Computed values

cubic Cs2Ge2O3Se2 [P-43m]
functional: DFT-HSE06
ΔE_f: -1.5 eV atom⁻¹

rhombohedral Ba3Sc4O9 [R-3]
functional: DFT-r2SCAN
ΔE_f: -3.5 eV atom⁻¹

ScAlO3 [Pbcn]
functional: DFT-r2SCAN
ΔE_f: -3.5 eV atom⁻¹

tetragonal Ta5Fe6GeSb4 [I-4]
functional: DFT-r2SCAN
ΔE_f: -0.1 eV atom⁻¹

monoclinic Sc2MgTiB4N2 [P2/m]
functional: DFT-r2SCAN
ΔE_f: -1.2 eV atom⁻¹

orthorhombic RaPrCuS3 [Pnma]
functional: r²SCAN+rVV10
ΔE_f: -1.9 eV atom⁻¹

Ni2BeAl [Fm-3m]
functional: DFT-r2SCAN
ΔE_f: -0.5 eV atom⁻¹

TiNiSb [F-43m]
functional: r²SCAN+rVV10
ΔE_f: -0.6 eV atom⁻¹

tetragonal BaAg2SiTe4 [I-42m]
functional: DFT-r2SCAN
ΔE_f: -0.6 eV atom⁻¹

rutile MnO2
functional: r²SCAN+U
ΔE_f: -1.8 eV atom⁻¹
experiment: formation enthalpy -124.2 kcal/mol (pyrolusite, 298 K)

rhombohedral SbTe [R-3m]
functional: r²SCAN+D4
ΔE_f: 0.0 eV atom⁻¹

monoclinic La2NiMnO6 [P2_1/c]
functional: r²SCAN+U
ΔE_f: -2.8 eV atom⁻¹

GeSeS [P-3m1]
functional: DFT-r2SCAN
ΔE_f: -0.3 eV atom⁻¹

trigonal Pb2Bi2Te2Se3 [P-3m1]
functional: HSE06+D3
ΔE_f: -0.5 eV atom⁻¹

tetragonal SmPt2B2C [I4/mmm]
functional: DFT-r2SCAN
ΔE_f: -0.7 eV atom⁻¹

rhombohedral SrHg3Ti4O12 [R3]
functional: r²SCANh
ΔE_f: -2.5 eV atom⁻¹

CsRbPbSi [I41/a]
functional: DFT-r2SCAN
ΔE_f: -0.3 eV atom⁻¹

orthorhombic Sr3Ni6Sb4As2 [Immm]
functional: DFT-r2SCAN
ΔE_f: -0.6 eV atom⁻¹

bixbyite In2O3 [Ia-3]
functional: DFT-HSE06
ΔE_f: -1.6 eV atom⁻¹
experiment: formation enthalpy -930.9 kJ/mol (298 K)

2H-WSe2
functional: optB86b-vdW
ΔE_f: -0.5 eV atom⁻¹
experiment: formation enthalpy -190 kJ/mol (at 298 K)

orthorhombic CaRhIr [Imma]
functional: DFT-r2SCAN
ΔE_f: -0.5 eV atom⁻¹

hexagonal BeWN2 [P6_3mc]
functional: DFT-r2SCAN
ΔE_f: -0.9 eV atom⁻¹

monoclinic AlSbSe [Pm]
functional: r²SCAN+rVV10
ΔE_f: -0.6 eV atom⁻¹

AlSi2C2N [P3m1]
functional: DFT-HSE06
ΔE_f: -0.6 eV atom⁻¹

hexagonal Pd2Be17 [P-6m2]
functional: DFT-r2SCAN
ΔE_f: -0.1 eV atom⁻¹

monoclinic Ni11O12 [C2/m]
functional: r²SCAN+U
ΔE_f: -1.2 eV atom⁻¹

alpha-Zr [P6_3/mmc]
functional: r²SCAN+D4
ΔE_f: 0.0 eV atom⁻¹

rhombohedral In6Te5 [R-3m]
functional: r²SCAN+rVV10
ΔE_f: -0.3 eV atom⁻¹

cubic Al8SiSb6Te [F-43m]
functional: DFT-r2SCAN
ΔE_f: -0.2 eV atom⁻¹

monoclinic K2ThS3 [C2/m]
functional: r²SCAN+rVV10
ΔE_f: -2.0 eV atom⁻¹

orthorhombic Zn2GaAsS2 [Cmc2_1]
functional: DFT-r2SCAN
ΔE_f: -0.7 eV atom⁻¹

orthorhombic In2SnTe3 [Immm]
functional: DFT-r2SCAN
ΔE_f: -0.3 eV atom⁻¹